With HSE06@PBE, we obtain for In2GeSiO7 [Cm, no. 8] (shear strain of +4.5% between the [001] and [010] directions) a calculated smallest direct gap of 4.299 eV.

With DFT-PBEsol, we obtain for gamma-titanium aluminide [P4/mmm, no. 123] (-2% uniaxial strain parallel to [100]) a lowest optical phonon at the zone centre (negative if imaginary) of 268.5 cm⁻¹.

With DFT-PBE, we obtain for Ga2SeS [R3m] (+3.38% shear strain between [1-100] and [0001]) a calculated smallest direct gap of 1.128 eV.

Calculations on Mn2PI [R-3m, no. 166] with SevenNet-0 (machine-learned potential) (remark: not the ground state; doubtful: it relaxed to a cell whose proportions differ from the given one's by over 8%) yield a volume of 21.2 Å³/atom.

With DFT (LDA), we obtain for FeTlCs2F6 [Fm-3m, no. 225] a net magnetic moment of 0.50 μB/atom.

Calculations on AlIn3Cu4O8 [P2/m, no. 10] with revPBE (remark: doubtful: it includes the strain energy of another functional's geometry) yield a formation energy of -1.15 eV/atom.

Calculations on NbIr [P4/mmm] with DFT-r2SCAN yield a volume of 15.9 Å³/atom. Experimentally, NbIr (P4/mmm) has a volume of 15.65 Å³/atom (diffraction).

Calculations on β-magnesium chloride ((0001)-plane biaxial strain: +0.5%) with PBEsol+D3(BJ) yield a lowest optical phonon at the zone centre (negative if imaginary) of 171.9 cm⁻¹.

Calculations on BaAlGe [P-6m2] with MACE-MPA-0 (machine-learned potential) (remark: without LO-TO splitting) yield a highest zone-center phonon frequency of 283 cm-1.

Calculations on Ga6PdLa [P4/mmm, no. 123] ((110)-plane biaxial strain: -2.4%) with DFT-PBE yield a lattice constant a of 4.451 Å, a lattice constant c of 7.805 Å, a density of 7.137 g/cm³, a mean distance to the nearest neighbour of 2.639 Å, a shortest distance from Pd to its first shell of neighbours of 2.595 Å and a longest distance from Pd to its first shell of neighbours of 2.595 Å. When unstrained Ga6PdLa (P4/mmm) is measured, a = 4.376, c = 7.923 Å (single crystal, single-crystal X-ray diffraction).

Calculations on GaAs [P63/mmc] with PBE+D3(BJ) yield a formation energy of -0.02 eV/atom. Measurements on GaAs (F-43m) find a formation enthalpy of -17 kcal/mol (298 K).

With DFT-PBE, we obtain for HfGe2SiO8 [Pmmm, no. 47] (remark: without LO-TO splitting) a highest zone-center phonon frequency of 857 cm-1.

With HSEsol, we obtain for a sheet of NiSBr (remark: doubtful: this k-mesh is coarse for a metal) a work function of 5.49 eV.

With HSE03, we obtain for GdLuO3 [P3m1, no. 156] (at the lattice parameters of LaGdO3) a calculated band gap of 4.73 eV.

With PBE+D3(BJ), we obtain for a sheet of InGaS2 a calculated band gap of 2.10 eV.

With GW (G0W0@PBE), we obtain for Si5Ge3 [P-43m, no. 215] a calculated band gap of 0.94 eV.